Simulation summary

trigonal RuTi₂O₆ (space group P312, no. 149), -0.75% biaxial strain in the (0001) plane | mBEEF | mean density of states in a window of roughly ±0.2 eV centred on E_F: 0.292 states/eV per atom | spin polarization near the Fermi level: -99.09 % | max. atomic spin moment m_s: 1.349 μB
chalcopyrite AIS, +1.5% biaxial strain in the (001) plane | HSE06 hybrid DFT | V/N: 25.0 A^3/atom; vs observed: unstrained AgInS2 (I-42d): volume = 24.16 Å³/atom (diffraction)
rhombohedral CuVF₆ (space group R3̄, no. 148), on the lattice of CrVF6 | DFT (PBEsol) (remark: doubtful: the gap is so narrow that the bands may be crossed or inverted) | calculated smallest direct gap: 0.064 eV
hexagonal sodium carbide (NaC) (space group P6̄m2, no. 187) | DFT-LDA | mean density of states in a window of roughly ±0.2 eV centred on E_F: 0.691 states/eV per atom | mean Fermi speed: 5.123 10⁵ m/s | relative energy vs. the I41/acd polymorph: 1975 meV atom⁻¹
rhombohedral IrSn (space group R3̄m, no. 166) | PET-OMAD-S (machine-learned potential) | V/N: 17.5 A^3/atom; vs observed: IrSn (P63/mmc): volume = 19.05 Å³/atom (diffraction)
monoclinic C₁₈H₈N₄O₂ (space group C2/m, no. 12), at 2 GPa | HSE06+D3(BJ) | calculated energy band gap: 2.63 eV
tetragonal InAlSb₂ (space group P4̄m2, no. 115), at 2 GPa | r2SCAN meta-GGA | unit-cell parameter a: 4.443 angstrom | c: 6.290 angstrom | ρ_calc: 5.153 g/cm³ | average nearest-neighbour interatomic distance: 2.692 angstrom | mean Sb-site bond distance (CN = 4): 2.723 angstrom
wurtzite InAs (space group P63mc), +2.25% shear strain between [0001] and [1-100] | r2SCAN meta-GGA | strain energy: 1.042 meV atom⁻¹ | shear component of the stress tensor: 0.521 GPa
monoclinic In₃AlP₃As (space group Cm, no. 8), +2.4% biaxial strain in the (010) plane | DFT (PBEsol) | V/N: 25.4 A^3/atom
anorpiment (As2S3) (space group P-1) | mTASK | lowest photon energy hν with α ≥ 10 μm⁻¹: 3.637 eV | R(589 nm): 18.16 % | refractive index at 589 nm: 2.485 | imaginary part of the refractive index at 589 nm: 0.000 | refractive index at 193 nm: 2.379 | imaginary part of the refractive index at 193 nm: 1.536; vs observed: As2S3 (amorphous): refractive index = 2.4 (infrared)
cubic Mg₆SnSiNF (space group F4̄3m, no. 216), -1.6% uniaxial strain along [111] | HSE06 hybrid DFT | V/N: 16.3 A^3/atom
tetragonal CaPt₂GeSi (space group P4/nmm, no. 129) | r2SCAN meta-GGA | bulk modulus B: 127 GPa
cubic Cd₄Te₃Se (space group P4̄3m, no. 215), -0.8% biaxial strain in the (001) plane | r2SCAN meta-GGA | conduction-band effective mass: 0.09 mₑ
monoclinic Pb₇S₅Se₂ (space group C2/m, no. 12), -1.5% biaxial strain in the (001) plane | HSE06 hybrid DFT | calculated energy band gap: 0.56 eV
half-Heusler ZrPtPb | AM05 | calculated smallest direct gap: 1.563 eV
orthorhombic Mn₃HgS₄ (space group Pmm2, no. 25), on the lattice of Cd3HgS4 | DFT-LDA | magnetic moment per atom: 1.87 μB/atom
tetragonal tungstic oxide (WO₃) (space group P4̄2₁m, no. 113), +1.5% biaxial strain in the (110) plane | HSE06 hybrid DFT | calculated smallest direct gap: 2.386 eV | strain energy: 4.266 meV atom⁻¹ | mean in-plane stress σ_∥ (positive = tensile): 3.529 GPa; vs observed: unstrained WO3 (P21/c): smallest direct gap = 3.5 eV (direct optical gap, photoelectrochemical)
orthorhombic Cu₂HgSnS₄ (space group Aem2, no. 39) | r2SCAN meta-GGA | ρ_calc: 5.532 g/cm³ | average nearest-neighbour interatomic distance: 2.324 angstrom | unit-cell parameter a: 7.901 angstrom | lattice constant b: 7.903 angstrom | c: 11.05 angstrom; vs observed: Cu2HgSnS4 (tetragonal, I-42m): density = 5.56 g/cm³
tetragonal molybdenum iron boride (Mo₂FeB₂) (space group P4/mbm, no. 127), +2.4% biaxial strain in the (110) plane | r2SCAN meta-GGA | V/N: 10.8 A^3/atom; vs observed: unstrained Mo2FeB2 (P4/mbm): volume = 10.60 Å³/atom (diffraction)
trigonal NaPbLaBr₆ (space group P3, no. 143) | GW (G₀W₀@HSE06) | calculated energy band gap: 5.07 eV
orthorhombic hafnium trisulfide (HfS₃) (space group Cmcm, no. 63), +2% biaxial strain in the (010) plane | r2SCAN meta-GGA | calculated smallest direct gap: 1.368 eV; vs observed: HfS3 (monoclinic ZrSe3-type, P21/m): smallest direct gap = 2.3 eV (nanostructure, UV-vis-NIR absorption)
orthorhombic MgNb₂S₄ (space group Imm2, no. 44), at 4 GPa | PET-MAD-S 1.6 (machine-learned potential) | V/N: 17.8 A^3/atom
trigonal ZrMo₂Se₈ (space group P3̄m1, no. 164) | DFT-LDA (remark: doubtful: the gap is so narrow that the bands may be inverted) | hole effective mass (harmonic mean over directions): 0.463 mₑ
monoclinic La₃LuTe₂SeS (space group Pm, no. 6) | HSE06 hybrid DFT | calculated energy band gap: 0.00 eV
tetragonal W₃Pd₂ (space group I4/mmm, no. 139), on the lattice of Nb3Pd2 | r2SCAN meta-GGA | average nearest-neighbour interatomic distance: 2.791 angstrom | mean W-site bond distance (CN = 12): 2.872 angstrom
orthorhombic NbIrSi (space group Pnma, no. 62) | HSE06 hybrid DFT | calculated energy band gap: 0.00 eV
monoclinic Hf₂FeCo₆ (space group C2/m, no. 12) | mBEEF | magnetic moment per atom: 1.14 μB/atom
trirutile zinc tantalate, +0.5% biaxial strain in the (100) plane | HSE06+BSE | R(589 nm): 16.89 % | refractive index at 589 nm: 2.395
NpNi2 (space group R-3m) | SCAN+rVV10 | magnetic moment per atom: 0.00 μB/atom; vs observed: NpNi2 (Fd-3m): saturation moment per atom = 0.4 μB
CdB2O4 (space group I4/m), -3.6% uniaxial strain along [001] | rev-vdW-DF2 | conduction-band effective mass: 0.63 mₑ
tetragonal Sr₄SSe₃ (space group P4/mmm, no. 123) | DFT (PBEsol) (remark: doubtful) | conduction-band effective mass: 0.37 mₑ
tetragonal Ca₂HfTiO₆ (space group I4/m, no. 87), at 6 GPa | GW (G₀W₀@r²SCAN) | calculated smallest direct gap: 4.990 eV